Calculated properties

YbPdPb (P-62m, #189), (10-10) surface plane, film thickness 20.3 Å; DFT-HSE06; calculated E_gap 0.0 eV
RhBiS (P213, #198); DFT-r2SCAN; calculated E_gap 0.6 eV
Ni5Ge, (100)-oriented film, thickness ≈ 11 Å, Pt substituted for the outermost Ni; DFT-HSE06; calculated E_gap 0.0 eV
strontium metatantalate (P-31m, #162); HSEsol+SOC; calculated E_gap 6.0 eV [measured: SrTa2O6 (phase not stated): band gap = 4.4 eV (powder)]
TiMo4 (R-3m, #166), (0001) surface plane, film thickness 18.1 Å; DFT-HSE06; calculated E_gap 0.0 eV
V4CrCo (P4/mmm, #123), (110) surface plane, film thickness 6.1 Å; DFT-r2SCAN (remark: doubtful); calculated E_gap 0.0 eV
PdNiIn2Bi (P3m1), (11-20) surface, 4.5 Å film; DFT-PBEsol; calculated E_gap 0.0 eV
Ag2GeS3 (Imm2, #44); DFT-PBEsol; calculated E_gap 0.0 eV [measured: Ag2GeS3 (Cmc21): band gap = 1.98 eV (optical absorption edge)]
silicon phosphide (Pnnm, #58); DFT-r2SCAN; calculated E_gap 1.0 eV [measured: SiP (Cmc21): band gap = 1.71 eV]
Ta3Al2C (P4132, #213), (001) surface plane, film thickness 3.5 Å; HISS; calculated E_gap 0.0 eV
MgHg2SSe2 (Cmc21, #36), (010) surface plane, film thickness 7.3 Å; DFT-PBEsol; calculated E_gap 1.2 eV
FeTaTe3 (P21/m, #11); DFT (LDA); calculated E_gap 0.0 eV
Nb2MoTe6 (C2/m); HSE06+D3(BJ); calculated E_gap 0.0 eV
PdTeI (P42/mmc, #131), (001) surface plane, film thickness 11.2 Å; DFT (LDA); calculated E_gap 0.0 eV
LaNiO6I (P312, #149), (11-20) surface plane, film thickness 7.8 Å; DFT-HSE06; calculated E_gap 2.0 eV
Ba4SiCl4 (C2/m, #12), (001) surface plane, film thickness 9.7 Å; DFT-r2SCAN; calculated E_gap 0.6 eV